Rb2Cd(SeO3)2 (R-3m) was studied in r2SCAN, where its calculated E_g equals 4.46 eV. Experiment gives Rb2Cd(SeO3)2 (R-3m) a band gap of 4.75 eV (powder, UV-vis diffuse reflectance).
BaAg6Te4 (Cm) was studied in r2SCAN+rVV10, where its calculated E_g equals 0.28 eV.
Cs2Pb2Cl5F (Amm2) was studied in HSE06, where its calculated E_g equals 3.20 eV.
Within r2SCAN, SrAuGe (Pmmm) is found to have a calculated E_g of 0.00 eV.